{"compound": "α-diniobium carbide(100) surface", "space_group": "Pnma, no. 62", "system": "10.9 Å thick layer", "method": "DFT-PBEsol", "work function [eV]": 3.4}
{"compound": "MgScGaO4", "space_group": "R3m", "method": "DFT-PBEsol", "elastic Debye temperature [K]": 592.1}
{"compound": "ordered Cs0.5Rb0.5SbO3", "space_group": "Fm-3m, no. 225", "system": "Tl incorporated on the Rb sublattice (TlRb), 1/4 substitution", "method": "DFT-PBEsol", "remark": "doubtful", "density of states within about 0.4 eV of the Fermi level [states/eV per atom]": 0.122}
{"compound": "Ga2AlN2P", "space_group": "Cm, no. 8", "method": "LAK", "remark": "doubtful: it includes the strain energy of another functional's geometry", "formation energy [eV/atom]": -0.6}
{"compound": "PdNiBi2(11-20) surface", "space_group": "P-3m1, no. 164", "system": "4.2 Å thick layer", "method": "DFT-PBEsol", "mean distance to the nearest neighbour [Å]": 2.580, "distance between the film's outermost nuclei [Å]": 2.629, "shortest distance between two atoms [Å]": 2.541}
{"compound": "SnPb3Se4", "space_group": "Pm-3m", "method": "TPSS", "energy of mixing from PbSe and SnSe in the Fm-3m structure [meV/atom]": 5.066}
{"compound": "MnNiP", "space_group": "P-62m", "system": "Se substituting for P (next to 6 Mn and 3 Ni), 1 in 9", "method": "DFT-PBE", "density of states within about 0.4 eV of the Fermi level [states/eV per atom]": 0.692, "spin polarisation near the Fermi level [%]": -35.00, "net spin moment of the cell [μB]": 21.92, "largest spin moment on one atom [μB]": 2.447}
{"compound": "ordered PbS0.8Se0.2", "space_group": "R-3m, no. 166", "method": "MACE-MPA-0 (machine-learned potential)", "volume [Å³/atom]": 28}
{"compound": "ZrS (zirconium monosulfide)", "space_group": "P4/nmm, no. 129", "experiment": "a = 3.55, c = 6.31 Å (diffraction)", "method": "DFT (LDA)", "lattice constant a [Å]": 3.566, "lattice constant c [Å]": 5.358}
{"compound": "GeSi2(11-20) surface", "space_group": "P3m1, no. 156", "system": "hydrogen-terminated film, 7.9 Å thick", "method": "DFT-PBE", "distance between the film's outermost nuclei other than H [Å]": 5.902, "shortest distance between two atoms other than H [Å]": 2.354}
{"compound": "VW3", "space_group": "Cmmm", "system": "(010) surface, 11.1 Å film", "method": "PET-MAD-S 1.6 (machine-learned potential)", "surface energy [J/m2]": 3.4}
{"compound": "TaSeS", "space_group": "R3m", "system": "sheet, 2 layers", "method": "PBE+D3(BJ)", "density of states within about 0.2 eV of the Fermi level [states/eV per atom]": 0.665}
{"compound": "tetrataenite (NiFe)", "system": "(110) face, 7.0 Å thick layer", "method": "DFT-PBEsol", "mean distance to the nearest neighbour [Å]": 2.429, "distance between the film's outermost nuclei [Å]": 5.204, "shortest distance between two atoms [Å]": 2.421}
{"compound": "KCaCO3F", "space_group": "P-6m2", "method": "DFT-r2SCAN", "formation energy [eV/atom]": -2.6}
{"compound": "ordered Mg0.5Zn0.25Hg0.25Se0.25Te0.75", "space_group": "Aem2, no. 39", "method": "DFT-PBE", "mean electron effective mass [m_e]": 0.10}
{"compound": "ordered Hf0.5Ti0.5S2", "space_group": "Pc, no. 7", "system": "P incorporated on the S sublattice (PS) (site 4 of 4), 1/16 substitution", "method": "DFT-PBEsol", "remark": "doubtful: it includes the strain energy of another functional's geometry", "substitution energy [eV]": 1.9}